Simulation summary

Q: What does PET-OMat-S (machine-learned potential) give for a sheet of MgH2O2 (remark: without LO-TO splitting)?
A: The highest optical phonon frequency at Γ is 3830 cm^-1.

Q: What does TPSS give for rock-salt EuS (Fm-3m) (+0.8% uniaxial strain along [111])?
A: The magnetic moment is 3.5 μ_B/atom.
In experiments on unstrained EuS (Fm-3m), the saturation moment per atom is 3.45 μB.

Q: What does rSCAN give for an atomically thin sheet of LaYTe6?
A: The E_vac − E_F is 5.1 eV.

Task: estimate the PBE result for B2 ZrRu (remark: doubtful).
Answer: ρ 9.113 g cm⁻³

Q: What does PET-OMAD-S (machine-learned potential) give for TaN (P63mc)?
A: The frequency of the lowest Γ-point optical mode (negative values denote imaginary frequencies) is 106.1 cm^-1.

Q: What does PW91 give for PbZrO3 (lead zirconium oxide) (P4mm) (under biaxial strain of -1% in the (001) plane)?
A: The electron effective mass is 0.33 m₀.

Q: What does PBEsol give for Zr4WC5 (R-3m) (under uniaxial strain of +1.5% in the [0001] direction)?
A: The atomic volume is 12 Å^3/atom.

Task: estimate the PBE+D3(BJ) result for InGaAl2O6 (R3).
Answer: heat of formation -2.3 eV atom⁻¹

Task: estimate the PBE result for rock-salt boron phosphide.
Answer: atomic volume 10 Å^3/atom
As measured, BP (F-43m) has a volume of 11.77 Å³/atom (diffraction).

Task: estimate the r2SCAN result for TaSi2 (tantalum disilicide) (P6/mmm).
Answer: heat of formation 0.1 eV atom⁻¹
When TaSi2 (P6222) is measured, the formation enthalpy is -0.405 eV/atom (approximate value).

Q: What does SevenNet-l3i5 (machine-learned potential) give for TiN (titanium mononitride)?
A: The v_L (polycrystal) is 9.444 km s⁻¹, the aggregate shear-wave velocity V_S is 5.119 km s⁻¹ and the Θ_D (elastic) is 800.1 K.
Measurements on it find a longitudinal speed of sound of 9.4 km/s (Brillouin scattering), a transverse speed of sound of 5.72 km/s (Brillouin scattering) and a Debye temperature of 636 K (rock-salt (B1)).

Q: What does PBEsol give for VMoN2 (P-6m2)?
A: The heat of formation is -0.9 eV atom⁻¹.